Computed values

According to SevenNet-l3i5 (machine-learned potential), Fe2Sr3O5 [Immm] has a min. optical phonon freq. at Γ (imag. as negative) of 63.35 cm⁻¹.
According to DFT (LDA), AlRhTiMg [F-43m] (remark: without LO-TO splitting) has an ω_max(Γ) of 371 cm⁻¹.
At the HSEsol level, Y5B [R-3m] (remark: doubtful: the average over energy may be far from the value at the Fermi level itself, and can even change the other way) shows a mean density of states in a window of roughly ±0.2 eV centred on E_F of 1.018 states/eV per atom.
According to DFT (r2SCAN), PtTiSi [Pnma] has a formation energy of -1.1 eV per atom.
According to DFT (r2SCAN), Al3PdCa3Ge2 [P-62m] (remark: doubtful) has a mean density of states in a window of roughly ±0.2 eV centred on E_F of 0.392 states/eV per atom.
According to DFT (r2SCAN), GaScAg2SSe3 [P1] (remark: without LO-TO splitting) has an ω_max(Γ) of 350 cm⁻¹.
At the CHGNet 0.3.0 (machine-learned potential) level, WO3 (tungsten trioxide) [Pbcn] (+1% uniaxial strain along [100], other dimensions held) shows a min. optical phonon freq. at Γ (imag. as negative) of 34.53 cm⁻¹.
According to MACE-MPA-0 (machine-learned potential), Co2Ni2GePb [P4mm] (remark: doubtful: the cell is unstable against strain in DFT) has a C11 of 142.6 GPa, a C12 of 103.1 GPa, a C13 of 112.0 GPa, a C33 of 139.7 GPa and a C44 of -53.14 GPa.
At the r²SCAN+rVV10 level, Zr4HfSe10 [P-3m1] (+3% uniaxial strain along [11-20], other dimensions held) (remark: without LO-TO splitting) shows an ω_max(Γ) of 257 cm⁻¹.
At the DFT-PBEsol level, OsFeSrO6 [P312] (remark: doubtful) shows a VRH shear modulus G of 44.18 GPa, an isotropic Young's modulus in the Voigt–Reuss–Hill (VRH) scheme of 116.6 GPa, a max. Γ phonon freq. (computed cell) of 692.0 cm⁻¹, a highest spin magnetic moment among all atomic sites of 1.304 Bohr magnetons, a ΔH_mix relative to SrOs2O6 (P-31m) and SrFe2O6 (P-31m) of -77.84 meV/atom and a polycrystalline Poisson's ratio ν (Hill average) of 0.320.
According to DFT-PBEsol, chalcopyrite copper indium telluride (-1.5% biaxial strain in the (110) plane) has a strain energy per atom of 3.787 meV/atom and a mean biaxial stress (tension positive) of -1.382 GPa.
At the DFT-PBEsol level, Al2FeMn [P4/mmm] (-1% biaxial strain in the (100) plane) shows a net magnetization of 0.6 μB per atom. In experiments on unstrained Al2FeMn (alloy, Pm-3m), the saturation moment per atom is 0.4725 μB (5 K, vibrating sample magnetometry).
At the DFT-PBEsol level, Sc3BiAs4O16 [P2] shows an average high-frequency dielectric constant of 4.860 and a directionally averaged long-wavelength refractive index of 2.205.
According to DFT-PBEsol, Ga3In3N4As2 [P3m1] has a C44 of 22.78 GPa, a polycrystalline Poisson's ratio ν (Hill average) of 0.359, a longitudinal acoustic velocity (polycrystalline average) of 4.812 km s⁻¹, an aggregate shear-wave velocity V_S of 2.260 km s⁻¹ and a Debye temperature from elastic constants of 295.8 K.
At the DFT (r2SCAN) level, WCaSrBaO6 [F-43m] shows a V/N of 15 Å³ per atom.
At the r²SCANh level, NaLiCdO2 [P3m1] (-1.5% biaxial strain in the (11-20) plane) shows a calculated minimum direct band gap of 2.283 eV.
At the SevenNet-l3i5 (machine-learned potential) level, Ni2InAuSn2 [P-4m2] shows a V/N of 19 Å³ per atom.
At the OFR2 level, Co3Mn [Pm-3m] (remark: doubtful) shows a V/N of 11 Å³ per atom.
At the DFT-PBEsol level, Al2CuPt [I4/mmm] shows an a-axis length of 4.217 angstrom, a unit-cell parameter c of 6.123 angstrom, a volumetric mass density of 9.532 g/cm³ and an average nearest-neighbor distance ⟨d_NN⟩ of 2.606 angstrom.
At the MACE-MPA-0 (machine-learned potential) level, Sn2Cu2NiCo3 [Fmmm] shows a formation energy of 0.1 eV per atom.
At the PET-OMat-S+D3(BJ) (machine-learned potential) level, B3N2As [I-4m2] shows a lattice thermal conductivity at room temperature, averaged over x, y and z of 91.41 W m-1 K-1, a phonon thermal conductivity perpendicular to the c-axis at room temperature of 113.0 W m-1 K-1 and a direction-averaged lattice contribution to the thermal conductivity at room temperature with every element isotopically pure of 95.65 W m-1 K-1.
At the DD-r²SCANH level, hexagonal InGaO3 [P63/mmc] shows a calculated minimum direct band gap of 4.582 eV. In the lab, InGaO3 (β-Ga2O3 type, C2/m) shows a band gap of 3.3 eV (approximate).
At the DFT-PBEsol level, AuRb2I [Fm-3m] (remark: without LO-TO splitting) shows an ω_max(Γ) of 75 cm⁻¹.
At the DFT-PBEsol level, BaCaMg [I4mm] shows a calculated E_gap of 0.0 eV.
At the hybrid DFT (HSE06) level, Zr3Zn [P6_3/mmc] shows a V/N of 21 Å³ per atom.
According to DFT (r2SCAN), CoMoNb2 [P4/mmm] (remark: without LO-TO splitting) has an ω_max(Γ) of 254 cm⁻¹.
According to PET-OMAD-S (machine-learned potential), ZrBa2GeO6 [Fm-3m] (remark: without LO-TO splitting) has an ω_max(Γ) of 735 cm⁻¹.
At the r²SCAN+rVV10 level, PtMnCl6 [R-3] shows a highest spin magnetic moment among all atomic sites of 4.534 Bohr magnetons.
According to vdW-DF3-opt2, ZnCd2HgS3Se [Pm] has a V/N of 25 Å³ per atom.
At the r²SCAN+rVV10 level, SnGe3Se4 [Cm] shows a volumetric mass density of 4.683 g/cm³, an average nearest-neighbor distance ⟨d_NN⟩ of 2.562 angstrom, an a-axis length of 15.61 angstrom, a unit-cell edge length b of 3.701 angstrom, a unit-cell parameter c of 11.12 angstrom and a conventional unit cell angle β of 133.9 deg.
At the r²SCAN+D3(BJ) level, SnTe2 (tin ditelluride) [P2_1/c] shows a calculated minimum direct band gap of 0.814 eV.
At the DFT-PBEsol level, AgMg3Ba2 [R-3m] shows a calculated E_gap of 0.0 eV.